First-principles data

| formula | symmetry | case | theory | remark | result | experimental value |
|---|---|---|---|---|---|---|
| NbRhSb | F-43m | (110) surface, 8.7 Å film | DFT-r2SCAN | - | ionization potential 4.57 eV | - |
| Sr2Ti2As2OF2 | I4/mmm | - | r²SCAN+SOC | - | volume 17.7 Å³/atom | - |
| K3NiO2 | P4_2/mnm | (1 0 0) surface, t_film = 12.0 Å | DFT-PBEsol | - | work function 2.10 eV | - |
| Pd8AgZn2 | - | (010) slab, slab thickness of about 10 Å, indexed in the ordered cell, Pd atoms nearest the surface replaced with Au | DFT-r2SCAN | doubtful | density of states within about 0.2 eV of the Fermi level 0.591 states/eV per atom | - |
| NiCdF6 | R-3 | zinc atom occupying a cadmium lattice site (ZnCd), site fraction 1/4 | GW (G0W0@HSE06) | - | calculated widest gap near the Fermi level 5.263 eV; calculated gap between filled and empty levels 5.263 eV | - |
| CoAu8 | I4/mmm | (100) surface, 13.0 Å film | DFT-r2SCAN | not the ground state; doubtful: the reference from which the result counts may be unsound | surface energy 1.05 J/m2 | - |
| Hf4Zr4Ir4Co3Ni | P-43m | - | r²SCAN+rVV10 | not the ground state | density of states within about 0.4 eV of the Fermi level 0.603 states/eV per atom; spin polarisation near the Fermi level 17.58 %; largest spin moment on one atom 1.718 μB | - |
| SrMnSb2 | P4/nmm | (1 0 1) surface, t_film = 4.1 Å | DFT-r2SCAN | not the ground state | density of states within about 0.2 eV of the Fermi level 0.324 states/eV per atom; spin polarisation near the Fermi level -1.63 %; largest spin moment on one atom 3.775 μB | - |
| Ba4SbBiO | I4mm | tellurium atom occupying an antimony lattice site (TeSb), site fraction 1/5 | DFT-r2SCAN | - | lattice constant a 5.254 Å; lattice constant c 18.88 Å; mean distance from the doped site to its 9 nearest neighbours 3.725 Å; change in volume per atom -0.388 % | - |
| V2CrRh5 | Amm2 | - | r²SCAN+rVV10 | not the ground state | density of states within about 0.4 eV of the Fermi level 0.753 states/eV per atom; spin polarisation near the Fermi level -5.87 %; largest spin moment on one atom 2.748 μB; energy of mixing from Cr3Rh5 and V3Rh5 in the Amm2 structure -61.87 meV/atom | - |
| bcc Cr | - | (3 1 1) surface, t_film = 6.4 Å | MACE-MPA-0 (machine-learned potential) | - | surface energy 3.70 J/m2 | Cr (bcc, Im-3m): mean surface energy 2.2 J/m² |
| Lu2HfIn5 | Cmmm | - | DFT-PBEsol | - | longitudinal speed of sound in a polycrystal 3.532 km/s; transverse speed of sound in a polycrystal 1.958 km/s; elastic Debye temperature 229.4 K | - |
| Al2GaB3N6 | P31m | - | PET-OMat-S (machine-learned potential) | - | bulk modulus 236 GPa | - |
| SrAl | P6_3/mmc | (10-10) surface, t_film = 11.6 Å | DFT-HSE06 | - | density of states within about 0.2 eV of the Fermi level 0.647 states/eV per atom | - |
| Ag2AlBS4 | C2 | - | EV93 | - | median energy of the optical transitions 6.330 eV | - |
| AlSiO3 | P-31m | (10-10) surface, t_film = 16.4 Å | DFT-HSE06 | - | mean distance to the nearest neighbour 1.699 Å; distance between the film's outermost nuclei 14.98 Å; shortest distance between two atoms 1.643 Å | - |
| Hf8CN4 | R-3m | Zr substituting for Hf (3-fold site), 1 in 32 | BEEF-vdW | doubtful: it includes the strain energy of another functional's geometry | substitution energy -0.07 eV | - |
| Mn2Cr3AlSe8 | R-3m | As substituting for Se (next to 3 Cr and 1 Mn), 1 in 16 | AK13 | - | net spin moment of the cell 37 μB; largest spin moment on one atom 4.402 μB | - |
| Fe6In2SnPb3 | Imm2 | - | DFT-PBEsol | not the ground state | formation energy 0.20 eV/atom | - |
| InTe | I4/mcm | gadolinium atom occupying an indium lattice site (GdIn) (4-fold site), site fraction 1/16 | PET-OMat-S (machine-learned potential) | - | substitution energy -1.68 eV | - |
| HfTa2Ge2 | P4/mbm | - | DFT-HSE06 | - | density of states within about 0.4 eV of the Fermi level 0.238 states/eV per atom | - |
| Lu2Si2O7 | P21/c | neutral O vacancy (site 3 of 4), 44-atom cell | DFT-HSE06 | - | mean outward shift of the defect site's first shell of neighbours -0.019 Å; largest shift of a host atom 0.661 Å | - |
| LiNi2IO6 | R3 | neutral lithium vacancy (VLi), 40 atoms/cell | r²SCANh | - | calculated widest gap near the Fermi level 2.315 eV; calculated gap between filled and empty levels 0.000 eV; net spin moment of the cell 1 μB; largest spin moment on one atom 1.713 μB | - |
| wolframite-type NiMoO4 | - | hafnium atom occupying a nickel lattice site (HfNi), site fraction 1/4 | r²SCANh | not the ground state; doubtful | calculated widest gap near the Fermi level 1.519 eV; calculated gap between filled and empty levels 0.000 eV; net spin moment of the cell 4 μB; largest spin moment on one atom 1.663 μB | undoped NiMoO4 (P2/c): band gap 1.7 eV (polycrystal, 295 K, optical reflectance edge) |